Q: What does r2SCAN give for I6RhTlZn (P312, no. 149) (remark: without LO-TO splitting)?
A: The highest Γ-point phonon frequency is 198 cm⁻¹.

Q: What does PBEsol give for Zr4InSiN2 (P-6m2) (remark: without LO-TO splitting)?
A: The highest Γ-point phonon frequency is 527 cm⁻¹.

Task: estimate the PBEsol result for GeLiP2 (I-42d, no. 122) (remark: without LO-TO splitting).
Answer: highest Γ-point phonon frequency 425 cm⁻¹

Q: What does MACE-MPA-0 (machine-learned potential) give for AlCCo2Fe (P4/mmm, no. 123) (biaxially strained by +2% in the (100) plane, cell otherwise fixed) (remark: without LO-TO splitting)?
A: The highest Γ-point phonon frequency is 559 cm⁻¹.

Q: What does N12 give for Br4KRb2Tl (P2/m, no. 10) (remark: without LO-TO splitting)?
A: The highest Γ-point phonon frequency is 110 cm⁻¹.

Task: estimate the HSE06 result for AuCuSi2Sr (I-4m2, no. 119) (uniaxially strained by -1.6% along [001]) (remark: without LO-TO splitting).
Answer: highest Γ-point phonon frequency 387 cm⁻¹

Task: estimate the rVV10 result for CaThBr6 (C2/m) (remark: without LO-TO splitting).
Answer: highest Γ-point phonon frequency 218 cm⁻¹

Q: What does SevenNet-l3i5 (machine-learned potential) give for CoGaMn2 (F-43m, no. 216) (remark: without LO-TO splitting)?
A: The highest Γ-point phonon frequency is 217 cm⁻¹.

Task: estimate the r2SCAN result for HgMgSe2 (Pmc2_1, no. 26) (biaxially strained by +3.6% in the (001) plane, cell otherwise fixed) (remark: without LO-TO splitting).
Answer: highest Γ-point phonon frequency 252 cm⁻¹

Q: What does r2SCAN+D3(BJ) give for Rb2CdO2 (Ibam) (remark: without LO-TO splitting)?
A: The highest Γ-point phonon frequency is 438 cm⁻¹.

Q: What does HSE06 give for LaCoAl5 (P4/mmm) (remark: without LO-TO splitting)?
A: The highest Γ-point phonon frequency is 387 cm⁻¹.

Q: What does HSE06 give for MoO4Zn (I4_1/a, no. 88) (under an applied pressure of 4 GPa) (remark: without LO-TO splitting)?
A: The highest Γ-point phonon frequency is 915 cm⁻¹.
In experiments on MoO4Zn (P2/c) at ambient pressure, the highest zone-centre phonon is 878 cm⁻¹ (powder, FT-Raman).

Task: estimate the PET-OMAD-S (machine-learned potential) result for BiCa2Cd2P2SbSr2 (Cm, no. 8) (lattice fixed to that of Sr2Ca2Mg2P2BiSb) (remark: without LO-TO splitting).
Answer: highest Γ-point phonon frequency 253 cm⁻¹

Q: What does PBEsol give for RbPtO6I (P312) (-1.6% biaxial strain in the (11-20) plane) (remark: without LO-TO splitting)?
A: The highest Γ-point phonon frequency is 651 cm⁻¹.

Task: estimate the MACE-MPA-0 (machine-learned potential) result for Al3BNP3 (Cm, no. 8) (remark: without LO-TO splitting).
Answer: highest Γ-point phonon frequency 637 cm⁻¹

Task: estimate the r2SCAN result for Mo3O12W (Cm, no. 8) (remark: without LO-TO splitting).
Answer: highest Γ-point phonon frequency 1027 cm⁻¹